Calculated properties

## NiAs-type VP [P63/mmc]
r²SCAN results
mean atomic volume: 13 Å^3/atom
measured: volume 13.62 Å³/atom (diffraction)

## rock-salt titanium mononitride, $\mathrm{B_{N}}$, 1 out of 16
PET-OMat-S (machine-learned potential) results
ΔE$_{sub}$: 2.6 eV

## orthorhombic SnGeSeS [#38]
PBEsol results
mean atomic volume: 23 Å^3/atom

## Bi$_2$Sb$_4$Te$_9$, neutral $\mathrm{V_{Te}}$ (site 8 of 9) in a sheet, 30-atom supercell
r²SCAN results
remark: doubtful
ionization energy: 5.1 eV

## GaSbP2 [Ima2], (010) surface, 9.6 Å film
PBEsol results
ionization energy: 4.6 eV

## trigonal Ga$_3$Al$_3$N$_3$As$_2$P [#157], $\mathrm{Si_{Ga}}$ (3-fold site), 1 out of 9
PBEsol results
near-Fermi-level density of states (DOS, window half-width ≈ 0.4 eV): 0.157 states/eV per atom

## monoclinic GaAl$_3$Sb$_3$As [#6]
PET-MAD-S 1.6 (machine-learned potential) results
mean atomic volume: 28 Å^3/atom

## cubic Cs$_2$NbSbO$_6$ [#225]
MACE-MPA-0 (machine-learned potential) results
ΔE$_f$: -1.9 eV/atom

## (110)-oriented tetragonal vanadium niobium oxide VNbO$_4$ surface [#109], d$_{slab}$ = 9.4 Å
r2SCAN+rVV10 results
theoretical E$_{gap}$: 0.4 eV

## trigonal ordered MoSe$_{0.5}$Te$_{1.5}$ [#156], neutral $\mathrm{V_{Se}}$, pure-element reservoirs, 24-atom supercell
SevenNet-0 (machine-learned potential) results
remark: doubtful: it includes the strain energy of another functional's geometry
formation energy E$_f$: 2.8 eV

## (0001)-oriented hexagonal close-packed aluminium surface, d$_{slab}$ = 11.7 Å
PBE results
E$_{surf}$: 0.8 J m-2
measured: Al (Fm-3m): mean surface energy 1.14 J/m² (in ultra high vacuum or helium)

## orthorhombic lead cadmium selenide PbCdSe$_2$ [#31]
PET-OMat-S (machine-learned potential) results
B$_0$: 35 GPa

## orthorhombic hafnium zirconium titanium oxide HfZr$_2$TiO$_8$ [#35]
r²SCAN results
theoretical widest DOS gap near the Fermi level E$_F$: 2.930 eV
theoretical HOMO-LUMO gap: 2.930 eV

## monoclinic ordered GeS$_{0.5}$Se$_{0.5}$ [#8]
PBEsol results
smallest interatomic separation: 2.565 Å

## monoclinic ordered Ga$_{0.75}$Al$_{0.25}$N [#6]
PET-OMAD-S (machine-learned potential) results
ΔE$_f$: -0.8 eV/atom

## CuAu-ordered In$_{0.5}$Al$_{0.5}$As [#115], $\mathrm{Sn_{In}}$, 25% Sn-doped
PBEsol results
lattice parameter a: 4.159 Å
unit-cell parameter c: 5.945 Å
mean distance between the dopant and its 4 nearest neighbours: 2.677 Å
relative change in volume per atom: 1.256 %

## cubic intermetallic SmScCo$_4$ [#216]
MACE-MPA-0 (machine-learned potential) results
B$_0$: 118 GPa

## trigonal molybdenum nickel phosphide MoNiP$_2$ [#164], +0.8% biaxial strain in the (0001) plane, indexed on the ordered cell
PBEsol results
lattice parameter a: 3.336 Å
unit-cell parameter c: 5.497 Å

## (100)-oriented monoclinic hafnium vanadium oxide HfVO$_4$ surface [#4], d$_{slab}$ = 4.8 Å
PBEsol results
⟨d$_{NN}$⟩: 1.889 Å
vertical distance between the film's topmost and bottommost nuclei: 4.181 Å
smallest interatomic separation: 1.724 Å

## rhombohedral lutetium indium aluminum oxide LuInAl$_2$O$_6$ [#146]
AM05 results
E$_{mix}$ (ref. InAlO$_3$ and LuAlO$_3$, both R3c): 10.98 meV per atom

## orthorhombic Ge$_2$PBr [#31], two-dimensional (2D) nanosheet, 1 monolayer
LDA results
E$_{vac}$ − E$_{CBM}$: 4.3 eV

## ordered Zr$_{0.5}$Ti$_{0.5}$Si, (100)-oriented film, ~8 Å thick, indexed on the ordered crystal's axes
PBE results
near-Fermi-level density of states (DOS, window half-width ≈ 0.2 eV): 0.583 states/eV per atom

## MgPbO2 [P4mm], sheet, 1 layer
rev-vdW-DF2 results
remark: doubtful
ionization energy: 4.5 eV

## trigonal ordered HfS$_{1.5}$Se$_{0.5}$ [#156], neutral $\mathrm{S_{Se}}$, 24-atom supercell
PBE+D3(BJ) results
mean outward relaxation of the nearest neighbours around the defect: -0.058 Å
maximum atomic displacement in the host lattice: 0.177 Å